{"compound": "K2HfI6", "space_group": "R-3", "method": "vdW-DF", "formation enthalpy [eV atom⁻¹]": -1.6}
{"compound": "tetragonal HfPtRhZn", "space_group": "I-4m2, No. 119", "method": "GGA-PBEsol", "formation enthalpy [eV atom⁻¹]": -0.9}
{"compound": "tetragonal Ag3AuTi2", "space_group": "P4mm, No. 99", "system": "lattice fixed to that of Sc2AuAg3", "method": "r2SCAN+rVV10", "density of states N(E) averaged over approximately EF ± 0.2 eV [states/eV per atom]": 0.545, "spin polarization ratio near the Fermi energy [%]": 36.52, "maximum atom-resolved spin moment [Bohr magnetons]": 0.650}
{"compound": "K2PdO3", "space_group": "C2/m", "method": "SevenNet-0 (machine-learned potential)", "Hill-averaged shear modulus GH [GPa]": 30.56, "VRH Young's modulus [GPa]": 80.61, "νH": 0.319, "longitudinal sound speed in the polycrystalline material [km/s]": 5.149, "transverse sound velocity vt of the polycrystalline aggregate [km/s]": 2.656, "elastic Debye temperature θD [K]": 360.1}
{"compound": "tetragonal AtH2Na3", "space_group": "I4/mmm, No. 139", "system": "under biaxial strain of +1% in the (001) plane", "method": "rev-vdW-DF2", "calculated band gap [eV]": 3.3}
{"compound": "trigonal GaIn3N6Sc2", "space_group": "P3m1, No. 156", "method": "PET-OMat-S (machine-learned potential)", "Hill-averaged shear modulus GH [GPa]": 85.35, "VRH Young's modulus [GPa]": 220.3, "C11 [GPa]": 317.4, "C12 [GPa]": 129.4, "C13 [GPa]": 87.14, "C33 [GPa]": 336.3}
{"compound": "orthorhombic Al2CuGa", "space_group": "Cmcm, No. 63", "method": "r²SCAN", "crystallographic density Dx [g/cm³]": 4.992, "average nearest-neighbor distance [Å]": 2.512, "lattice constant a [Å]": 3.791, "lattice parameter b [Å]": 8.880, "unit-cell edge length c [Å]": 7.401, "mean distance d_avg of the 9 nearest atoms from the Cu site [Å]": 2.552}
{"compound": "chalcopyrite copper aluminium diselenide", "observed": "volume 21.54 Å³/atom (diffraction)", "method": "HSE", "V/N [Å³ per atom]": 22}